Computed values

crystal	symmetry	case	method	remark	magnetization M [μB per atom]	experimental value
CrPtF6	P-1	-	GGA-PBEsol	-	0.2	-
Ni2Fe	P2/m, #10	-	optPBE-vdW	-	1.3	Ni2Fe (alloy, Fm-3m): saturation moment per atom 1.444 μB (2 K, SQUID)
InNiF6	R-3	spins alternating (10-11) planes	r2SCAN meta-GGA	-	0.0	-
Co6Sn5Al	Cmmm	-	HSE06 hybrid DFT	-	0.5	-
MnFe5In4	P4/mmm, #123	-	DFT-LDA	-	1.0	-
UNi4In	F-43m, #216	-	PBEsol+SOC	-	0.0	-
SrIrCo	Imma, #74	-	DFT-LDA	-	0.5	-
AuCo2Sn2	Pmma, #51	-	GGA-PBEsol	-	0.1	-
MnRhCoGe	F-43m, #216	-	GGA-PBEsol	-	1.3	saturation moment per atom 1.225 μB (LiMgPdSn-type (Y-type) cubic Heusler, 5 K, vibrating sample magnetometry up to 50 kOe)
Co2Ni3	Immm, #71	on the lattice of Rh2Ni3	r2SCAN meta-GGA	doubtful	1.2	-
VGa4	Im-3m, #229	-	GGA-PBEsol	-	0.1	-
CaNiO2	P4/mmm, #123	at 8 GPa	DFT-LDA	doubtful	0.1	-
L12 FePd3	Pm-3m	-2.4% uniaxial strain along [110]	GGA-PBEsol	-	1.1	unstrained FePd3 (Pm-3m): saturation moment per atom 1.147 μB (experimental moment per unit cell)
HgMnSeTe	P-4m2	-	GGA-PBEsol	not the ground state	1.2	-
Fe5Pt4Pd	Pmmm, #47	-	r2SCAN-L	-	1.6	-
L10 NiPt	P4/mmm, #123	+3% shear strain between [001] and [100]	GGA-PBEsol	-	0.5	unstrained NiPt (disordered, Fm-3m): saturation moment per atom 0.25 μB (disordered, vibrating sample magnetometer)
FeMn6Pd	Pmm2, #25	-	r2SCAN meta-GGA	doubtful	1.1	-
Ba2MnTaO6	Fm-3m, #225	on the lattice of Ba2YbTaO6	r2SCAN meta-GGA	-	0.4	-
MnCo3Te2Se2	Cmm2	-	GGA-PBEsol	-	0.2	-
CrFe4Rh	F-43m, #216	-	vdW-DF2	doubtful	0.9	-
TiVO4	Pmc21	-	PBEsol+U	-	0.2	-
NiCo5Ge3	P63/mcm	-	DFT-LDA	-	0.1	-
Cr4TiC5	R-3m, #166	-	HSE06 hybrid DFT	-	0.8	-
fct CoPt	-	-	SOGGA	-	1.1	net moment 1.2 μB/atom
VBr2Cl	Ama2	-	HSE06 hybrid DFT	-	0.5	-
EuCuAs	P4/nmm	-	BEEF-vdW	-	2.3	EuCuAs (hexagonal BeZrSi-type, P63/mmc): saturation moment per atom 2.353 μB (single crystal, in a saturating field, 2 K, magnetometry)
Ba2RuPbS6	P4/mmm, #123	-	BLYP	-	0.3	-
Fe2NiZnP	P4/mmm	-	WC	not the ground state	0.8	-
Ni5Co2Sn	I4/mmm, #139	-	GGA-PBEsol	-	0.6	-
D019 Fe3Ga	-	-2% uniaxial strain along [0001]	r2SCAN meta-GGA	-	1.8	-
UBiTe	P4/nmm	+3% biaxial strain in the (001) plane	r2SCAN meta-GGA	-	0.9	unstrained UBiTe (P4/nmm): saturation moment per atom 0.7333 μB (single crystal, along c, 2 K, VSM magnetisation against field)
Sr2MnF6	Cmce, #64	on the lattice of Sr2CuF6	GGA-PBEsol	-	0.6	-